orthorhombic CaZnO2 in Pmmn, #59 | DFT-HSE06 | volume: 11.8 Å³/atom
trigonal Li2TiN2 in P-3m1, #164 | DFT-r2SCAN | volume: 8.7 Å³/atom
triclinic C6H5BrN2 in P-1, #2, at 2 GPa | r2SCAN+D3(BJ) | volume: 10.5 Å³/atom
monoclinic Nb2TaMo6 in C2/m, #12 | SevenNet-l3i5 (machine-learned potential) | volume: 16.6 Å³/atom
monoclinic CaIn2SiO6 in Cc, #9 | DFT-r2SCAN | volume: 13.1 Å³/atom
RuPd3Ge4 in Pm, +3% biaxial strain in the (001) plane | PET-MAD-S 1.6 (machine-learned potential) | volume: 16.2 Å³/atom
C14H24N2NiO15P4 in C2/c, at 1.5 GPa | r2SCAN+rVV10 | volume: 8.7 Å³/atom; vs lab value: C14H24N2NiO15P4 (C2/c) at ambient pressure: volume 9.56 Å³/atom (293 K, diffraction)
tetragonal MgScRhPt in P4/nmm, #129 | DFT-PBEsol | volume: 15.8 Å³/atom
hexagonal Y3PdIn5 in P-62m, #189 | DFT-PBEsol | volume: 23.3 Å³/atom
tetragonal Pb6CdSe7 in I4/mmm, #139 | DFT-PBEsol | volume: 27.6 Å³/atom
monoclinic Sn4Ge2S3Te3 in P2/m, #10, at 3 GPa | vdW-DF3-opt2 | volume: 25.5 Å³/atom
monoclinic Pt3CoCu6Al2 in Cm, #8 | DFT-PBEsol | volume: 12.6 Å³/atom
rhombohedral Sr4Se3 in R-3m, #166 | optPBE-vdW | volume: 35.2 Å³/atom
In3Al2As2Sb3 in R3m, -1% biaxial strain in the (0001) plane | DFT-PBEsol | volume: 29.3 Å³/atom
triclinic CuWO4 in P-1, #2 | DFT-r2SCAN | volume: 11.1 Å³/atom; vs lab value: volume 11.02 Å³/atom (diffraction)
orthorhombic TiNb in Pmm2, #25 | PET-OMat-S (machine-learned potential) | volume: 17.7 Å³/atom
Nb3Ni4 in I4/mmm, +0.75% biaxial strain in the (110) plane | DFT-r2SCAN | volume: 13.9 Å³/atom
monoclinic Ba2MnP2O8 in C2/m, #12, -0.8% biaxial strain parallel to (001) | DFT-r2SCAN | volume: 16.3 Å³/atom; vs lab value: unstrained Ba2MnP2O8 (P21/c): volume 14.89 Å³/atom (diffraction)
Ti4N3SO in Cm, +0.8% biaxial strain in the (001) plane | DFT-r2SCAN | volume: 12.0 Å³/atom
orthorhombic Sr2Au3Ag4 in Fmmm, #69, uniaxial strain ∥ [001]: +0.75% | MACE-MPA-0 (machine-learned potential) | volume: 22.5 Å³/atom
orthorhombic Sc3InAl2N6 in Amm2, #38, uniaxial strain ∥ [010]: -1.2% | DFT-r2SCAN | volume: 10.7 Å³/atom
AuCu3-type NpGa3 | DFT (LDA) | volume: 17.8 Å³/atom
Ta2WGe2 in P4/mbm, -1.5% biaxial strain in the (001) plane | DFT-PBEsol | volume: 15.7 Å³/atom
trigonal Ba3FeTa2O9 in P-3m1, #164 | CHGNet 0.3.0 (machine-learned potential) | volume: 14.3 Å³/atom
Ba4TiRuO8 in Cmmm, -1% uniaxial strain along [010] | MACE-MPA-0 (machine-learned potential) | volume: 15.8 Å³/atom
fergusonite LuTaO4 in C2/c, #15, +2% biaxial strain parallel to (100) | DFT-PBEsol | volume: 12.1 Å³/atom; vs lab value: unstrained LuTaO4 (P2/c): volume 11.92 Å³/atom (diffraction)
hexagonal Ba4Ta2O9 in P6_3/m, #176, uniaxial strain ∥ [1-100]: +2.4% | PET-MAD-S 1.6 (machine-learned potential) | volume: 17.8 Å³/atom; vs lab value: unstrained Ba4Ta2O9 (P63/m): volume 17.83 Å³/atom (diffraction)
hexagonal Ti3InN2 in P6_3/mmc, #194, at 16 GPa | PET-OMAD-S (machine-learned potential) | volume: 11.4 Å³/atom
TiNbSi4 in C2/m, -1.5% biaxial strain in the (001) plane | DFT-PBEsol | volume: 14.1 Å³/atom
trirutile ZnTa2O6, +1.5% biaxial strain parallel to (100) | DFT-r2SCAN | volume: 11.7 Å³/atom; vs lab value: unstrained ZnTa2O6 (Pbcn): volume 11.32 Å³/atom (diffraction)
tetragonal RbCl2 in I4/mmm, #139, -1.5% biaxial strain parallel to (110) | AM05 | volume: 34.5 Å³/atom
cubic PuAl3 | DFT-HSE06 (remark: not the ground state) | volume: 19.2 Å³/atom